{"formula": "magnesium carbodiimide (MgCN₂)", "sg": "P6₃/mmc", "case": "for T = 600 K", "xc": "r2SCAN meta-GGA", "median mean free path of heat carriers [nm]": 11, "median phonon lifetime (heat-carrying modes) [ps]": 1.9}
{"formula": "CaBi2Se4", "sg": "R-3m", "case": "electrons", "xc": "r2SCAN + SOC", "remark": "The undoped crystal's own electrons and holes change the coefficient by 10 μV/K or more up to 10¹⁸ per cm³ at 600 K and up to 10¹⁹ at 900 K, and the second set's often at heavier doping and lower temperature too. Those values hang on the gap, and on giving electrons and holes the same relaxation time. r2SCAN usually makes a gap too narrow. HSE06 gives these bands a gap of 0.58 eV", "maximum power factor per unit relaxation time (PF/τ) for Seebeck magnitudes ≥ 100 μV/K at room temperature [×10¹⁰ W/(m K² s)]": 2.0, "maximum power factor per unit relaxation time (PF/τ) for Seebeck magnitudes ≥ 100 μV/K at 900 K [×10¹⁰ W/(m K² s)]": 10}
{"formula": "LaAuTe2", "sg": "Pm", "case": "197Au Mössbauer spectrum", "xc": "r2SCAN+rVV10", "quadrupole splitting ΔEQ of Au [mm/s]": 5.40, "Vzz(Au) [×10²¹ V/m²]": 50.7, "ηQ(Au)": 0.16}
{"formula": "Rb₂Cu₃Br₈", "sg": "P-1", "xc": "r2SCAN+rVV10 shifted to the HSE06 gap", "long-wavelength refractive index": 2.01, "clamped-ion dielectric permittivity ε(∞)": 4.07, "589 nm refractive index": 2.47, "optical anisotropy Δn in the long-wavelength limit": 0.298, "589 nm birefringence": 0.677, "threshold energy for direct absorption of 1 per micrometer [eV]": 2.09}
{"formula": "Fe₄Rh₂GaSi", "sg": "P-4m2", "xc": "r2SCAN + SOC", "orbital moment of Rh for c-axis magnetisation [μ_B]": 0.014, "Rh orbital magnetic moment (spin quantization axis along a) [μ_B]": 0.016}
{"formula": "wurtzite GaN", "sg": "P63mc", "case": "interstitial K, in the growth that favours it most", "xc": "r2SCAN with HSE06 band edges", "formation energy at the VBM for charge state +1 [eV]": 5.96, "formation energy at the VBM for charge state 0 [eV]": 9.13}
{"formula": "CrRhBr₆", "sg": "C2", "xc": "r2SCAN+U+rVV10", "rms displacement of Br along the a axis at 298 K [Å]": 0.115, "Br rms displacement from equilibrium along b, ⟨u_b²⟩^(1/2), at 298 K [Å]": 0.115, "r.m.s. amplitude of thermal vibration of Br along the c-axis at T = 298 K [Å]": 0.125}
{"formula": "K5UO6", "sg": "C2/m", "xc": "r2SCAN meta-GGA", "n-type DOS effective mass [mₑ]": 20, "effective DOS Nc (T = 300 K) [cm⁻³]": 2.2e+21, "hole mass [mₑ]": 33, "m*_DOS,h [mₑ]": 16, "effective density of states for holes at room temperature [cm⁻³]": 1.6e+21}
{"formula": "Y₂Fe₁₂Co₅", "sg": "R-3m", "xc": "r2SCAN + SOC", "magnetic anisotropy constant K [MJ/m³]": -0.014, "MAE [meV per magnetic atom]": -0.0014}
{"formula": "La₂Y₂Ge₂N", "sg": "I4/mmm", "xc": "r2SCAN meta-GGA", "atomic volume [Å³/atom]": 24.9}
{"formula": "Cu₃PSe₃S", "sg": "Cm", "case": "hydrogen interstitial (Hᵢ)", "xc": "DD-RSH-CAM", "(+1/-1) defect level above the top of the valence band [eV]": 0.71, "(+1/-1) defect level below the bottom of the conduction band [eV]": 0.60}
{"formula": "cobaltous iodate (Co(IO₃)₂)", "sg": "P2₁", "xc": "r2SCAN meta-GGA", "root-mean-square displacement of Co along one axis at 0 K [Å]": 0.044, "root-mean-square displacement of I along one axis at 0 K [Å]": 0.035, "root-mean-square displacement of O along one axis at 0 K [Å]": 0.065}
{"formula": "B1 sodium bromide", "measured": "C44 9.98 GPa (300 K)", "xc": "SCAN", "C44 [GPa]": 10.9, "C66 [GPa]": 10.9}
{"formula": "Cs₂Rb₃IrO₆", "sg": "C2/m", "case": "Mössbauer signal from 193Ir nuclei", "xc": "r2SCAN meta-GGA", "quadrupole splitting ΔEQ of Ir [mm/s]": -2.49, "Vzz(Ir) [×10²¹ V/m²]": -16.0, "ηQ(Ir)": 0.22}
{"formula": "Sc₅CoIr₄", "sg": "P4/mmm", "xc": "r2SCAN + SOC", "magnetic anisotropy constant K [MJ/m³]": 0.021, "MAE [meV per magnetic atom]": 0.021}
{"formula": "Na₅Hf₂F₁₃", "sg": "C2/m", "case": "scandium substituting for hafnium (ScHf), at the allowed chemical potentials that minimize its formation energy", "xc": "r2SCAN with HSE06 band edges", "remark": "further charges may be stable", "formation energy for EF in the middle of the band gap [eV]": -0.98}
{"formula": "indium orthovanadate-III", "case": "vanadium on the indium site, at the allowed chemical potentials that minimize its formation energy", "xc": "r2SCAN with HSE06 band edges", "formation energy at the VBM for charge state 0 [eV]": 0.36}
{"formula": "YFe₂BC", "sg": "Cmcm", "xc": "r2SCAN + SOC", "B orbital moment for magnetization along the b axis [μ_B]": -0.005, "Fe orbital magnetic moment (spin quantization axis along a) [μ_B]": 0.030}
{"formula": "CaSnF₆", "sg": "R-3", "case": "antimony substituting for tin (SbSn), at the allowed chemical potentials that minimize its formation energy", "xc": "r2SCAN with HSE06 band edges", "formation energy for EF in the middle of the band gap [eV]": -0.40}
{"formula": "NaCaIrH₆", "sg": "F-43m", "case": "p-type transport", "xc": "HSE06 + SOC", "remark": "The holes are so heavy that they may hop rather than move in bands, which the calculation assumes", "Seebeck coefficient α for a doping density of 1e+18/cm³ at room temperature [uV/K]": 855, "Seebeck coefficient α for a doping density of 1e+19/cm³ at room temperature [uV/K]": 657, "Seebeck coefficient α for a doping density of 1e+20/cm³ at room temperature [uV/K]": 458, "Seebeck coefficient α for a doping density of 1e+21/cm³ at room temperature [uV/K]": 257}
{"formula": "Np₂AuSb₄", "sg": "P-4m2", "xc": "r2SCAN+rVV10", "Vzz(Au) [×10²¹ V/m²]": -0.37, "ηQ(Au)": 0.00, "Au quadrupolar coupling constant CQ (absolute value) [MHz]": 4.95, "highest Au NQR frequency [MHz]": 2.47}
{"formula": "Ti4Co5Al", "sg": "P4/mmm", "xc": "r2SCAN + SOC", "magnetic anisotropy constant K [MJ/m³]": -0.0060, "MAE [meV per magnetic atom]": -0.0010}
{"formula": "8H-carborundum", "sg": "P6₃mc", "case": "neutral carbon-site vacancy (VC), 2b site (1/3, 2/3, 0.22), C-rich conditions", "xc": "r2SCAN meta-GGA", "defect formation enthalpy ΔHf [eV]": 4.91}
{"formula": "HfFeSn", "sg": "P-62m", "xc": "r2SCAN + SOC", "orbital moment of Hf for c-axis magnetisation [μ_B]": -0.011, "μ_orb of Hf (spins ∥ [120]) [μ_B]": -0.005}
{"formula": "In₀.₄₃₇₅Al₀.₅₆₂₅As₀.₃₇₅P₀.₆₂₅/AlₓGa₁₋ₓAs (x = 0.6875) heterojunction grown on GaAs(110)", "xc": "HSE06 + SOC", "Ec(Al₀.₆₈₇₅Ga₀.₃₁₂₅As) - Ec(In₀.₄₃₇₅Al₀.₅₆₂₅As₀.₃₇₅P₀.₆₂₅) [eV]": 0.123}
{"formula": "Co₂NiSi₂", "sg": "Pmma", "xc": "r2SCAN meta-GGA", "Curie point [K]": 56, "mean-field estimate of the ordering temperature [K]": 65, "Weiss temperature θW [K]": 65}
{"formula": "Ba₈Bi₄H₂O", "sg": "I4/mmm", "case": "electron carriers", "xc": "r2SCAN + SOC", "remark": "The undoped crystal's own electrons and holes change the coefficient by 10 μV/K or more up to 10¹⁸ per cm³ at 600 K and up to 10¹⁹ at 900 K, and the second set's often at heavier doping and lower temperature too. Those values, of which some even have their sign reversed, hang on the gap, and on giving electrons and holes the same relaxation time. r2SCAN usually makes a gap too narrow", "maximum power factor per unit relaxation time (PF/τ) at room temperature [×10¹⁰ W/(m K² s)]": 4.9, "maximum power factor per unit relaxation time (PF/τ) at 600 K [×10¹⁰ W/(m K² s)]": 15, "maximum power factor per unit relaxation time (PF/τ) at 900 K [×10¹⁰ W/(m K² s)]": 27}
{"formula": "ScHf₂TaCo₈", "sg": "R3m", "xc": "r2SCAN + SOC", "orbital moment of Sc for c-axis magnetisation [μ_B]": -0.028, "orbital moment of Ta for c-axis magnetisation [μ_B]": 0.016, "Sc orbital magnetic moment (spin quantization axis along a) [μ_B]": -0.018, "Ta orbital magnetic moment (spin quantization axis along a) [μ_B]": 0.013}
{"formula": "TiCoRhAl", "sg": "F-43m", "xc": "r2SCAN + SOC", "orbital moment of Co for c-axis magnetisation [μ_B]": 0.039, "orbital moment of Rh for c-axis magnetisation [μ_B]": 0.010, "Co orbital magnetic moment (spin quantization axis along a) [μ_B]": 0.039}
{"formula": "BiScO₄", "sg": "Cmmm", "case": "oxygen interstitial (Oᵢ), host decomposition products as atomic reservoirs", "xc": "r2SCAN with HSE06 band edges", "formation energy at the VBM for charge state +2 [eV]": 0.75, "formation energy at the VBM for charge state +1 [eV]": 0.80}
{"formula": "BaRuV₂O₈", "sg": "C2/m", "xc": "r2SCAN meta-GGA", "hull distance [meV per atom]": 26, "E_coh per atom [eV per atom]": 5.77, "density [g/cm^3]": 4.24}
{"formula": "R3c BiFeO3(11-20) on F-43m GaN(110)", "xc": "r2SCAN+rVV10", "dipole-induced potential shift at the interface [eV]": -1.05}